Compound & Symmetry & Case & Theory & Remark & Result & experiment \\
\hline
Na2MnVO4 & C2/m & - & PBE+U & - & volume 11 A^3/atom & - \\
BiFe2SbO6 & Cm & biaxially strained by -1% in the (100) plane & DFT-PBE & - & magnetization M 1.0 Bohr magnetons per atom & - \\
trigonal Te & - & uniaxial strain ε = +1.6% along [11-20] & r²SCAN+D3(BJ)-ATM & - & volume 35 A^3/atom & unstrained Te (P3121): volume 33.99 Å³/atom (diffraction) \\
MnCoNi6 & C2/m & (001) biaxial strain, ε_∥ = +1%, ε_⊥ = 0 & MEAM (force field) & - & total energy per atom referenced to zero strain 2.900 meV atom⁻¹; ⟨σ_∥⟩ (tension positive) 4.062 GPa & - \\
Ti3Co3Ge2Si & P-62m & - & PW91 & doubtful: it includes the strain energy of another functional's geometry & ΔH_f -0.7 eV/atom & - \\
zinc-blende FeN & - & biaxially strained by +0.5% in the (001) plane & DFT-r2SCAN & - & calculated band gap E_g 0.0 eV & - \\
Mn2CoPdGe2 & P-6m2 & - & DFT-PBEsol & - & magnetization M 1.0 Bohr magnetons per atom & - \\
CoZnCr4O8 & F-43m & - & PET-OMat-S (machine-learned potential) & - & volume 11 A^3/atom & - \\
TlPb & R-3m & - & DFT-PBE & - & elastic constant C13 24.86 GPa; elastic constant C33 51.52 GPa; elastic constant C44 6.89 GPa; polycrystalline Poisson's ratio ν (Hill average) 0.385; polycrystalline longitudinal sound velocity 2.037 km/s; transverse elastic wave velocity in the polycrystal 0.881 km/s & - \\
ordered AuAg2Cl2.5Br0.5 & P3m1 & - & PET-OMAD-S (machine-learned potential) & doubtful: it relaxed to a cell whose proportions differ from the given one's by over 8% & volume 25 A^3/atom & - \\
Ti5Nb & Pmmm & +2.4% biaxial strain in the (010) plane & DFT-PBE & - & a-axis lattice constant 3.020 Å; b 3.791 Å; length of lattice vector c 9.172 Å; volumetric mass density 5.254 g cm⁻³; mean nearest-neighbour distance 2.855 Å; shortest center-to-vertex distance in the Ti coordination polyhedron 2.825 Å & - \\
Hf3NbO8 & Amm2 & - & PET-OMat-S (machine-learned potential) & - & bulk elastic modulus 170 GPa & - \\
hcp Cd & P63/mmc & - & DFT-r2SCAN & - & volume 22 A^3/atom & volume 21.59 Å³/atom (diffraction) \\
AgCuAl & Imm2 & under an applied pressure of 6 GPa & SCAN & - & density of states N(E) averaged over approximately E_F ± 0.2 eV 0.209 states/eV per atom; Fermi-surface average of v_F 11.45 10⁵ m/s & - \\
BP & R-3m & - & PBE+D3 & - & calculated lowest direct bandgap 2.479 eV & BP (F-43m): smallest direct gap 4.25 eV (film, photo- and electroreflectance) \\
AlGaNAs & Pc & with the lattice vectors of AlGaNP & PBE+D3 & - & density of states N(E) averaged over approximately E_F ± 0.4 eV 0.137 states/eV per atom & - \\
B33 CuZr & - & - & DFT (LDA) & doubtful: it includes the strain energy of another functional's geometry & energy difference ΔE with respect to the Cm phase 5.08 meV atom⁻¹ & - \\
ordered In0.5Al0.5N & P3m1 & under uniaxial strain of +1.5% in the [0001] direction, other dimensions fixed & DFT-PBEsol & - & total energy per atom referenced to zero strain 2.859 meV atom⁻¹; uniaxial stress (+ tensile, − compressive) 4.901 GPa & - \\
Ga2SeS & P-6m2 & - & PBE+D3(BJ) & - & calculated band gap E_g 1.0 eV & - \\
GaS & - & sheet & LAK & - & ΔH_f -0.8 eV/atom & - \\
ordered Sc0.25In0.5Ga0.25N & Cmmm & uniaxial strain ε = +1.5% along [001] & DFT (LDA) & - & calculated band gap E_g 0.4 eV & - \\
Pd3Ni5Si8 & Cm & +1.5% uniaxial strain along [001] & DFT-PBE & - & density of states N(E) averaged over approximately E_F ± 0.4 eV 0.313 states/eV per atom; total energy per atom referenced to zero strain 1.413 meV atom⁻¹; uniaxial stress (+ tensile, − compressive) 1.960 GPa & - \\
ScAl2N3 & P3m1 & biaxially strained by -1% in the (0001) plane & PBE0 & - & calculated band gap E_g 4.9 eV & - \\
ordered GeS0.5Se0.25Te0.25 & Pm & - & HSE06@PBE & - & calculated lowest direct bandgap 1.240 eV & - \\
PtCoGeSi & Pmn21 & - & MACE-MPA-0 (machine-learned potential) & - & volume 14 A^3/atom & - \\
RuCo3Si4 & R3 & biaxially strained by +4.5% in the (10-10) plane & DFT-PBEsol & - & magnetization M 0.1 Bohr magnetons per atom & - \\
4H-SiC & - & (0001) biaxial strain, ε_∥ = -2.4%, ε_⊥ = 0 & revPBE & - & total energy per atom referenced to zero strain 24.71 meV atom⁻¹; ⟨σ_∥⟩ (tension positive) -15.43 GPa & - \\
Fe7Co4Ni3 & P4/mmm & uniaxial strain ε = +2% along [001] & DFT-PBE & - & avg. transverse strain ε_T -1.012 % & - \\
Co10NiAg & P3m1 & - & PET-OMat-S (machine-learned potential) & - & lowest q = 0 optical phonon frequency ν_opt (minus sign if imaginary) 32.47 cm^-1 & - \\
ordered AlP0.5As0.5 & R3m & biaxially strained by +3% in the (0001) plane & GW (G₀W₀@PBE) & - & calculated lowest direct bandgap 2.442 eV & - \\
Cd2SnMgO4 & P4mm & under an applied pressure of 5 GPa & WC & - & calculated band gap E_g 0.3 eV & - \\
SnSi3CGe3 & Pmm2 & biaxially strained by -2.4% in the (001) plane & DFT-PBEsol & - & density of states N(E) averaged over approximately E_F ± 0.2 eV 0.217 states/eV per atom; total energy per atom referenced to zero strain 10.35 meV atom⁻¹; ⟨σ_∥⟩ (tension positive) -3.590 GPa & - \\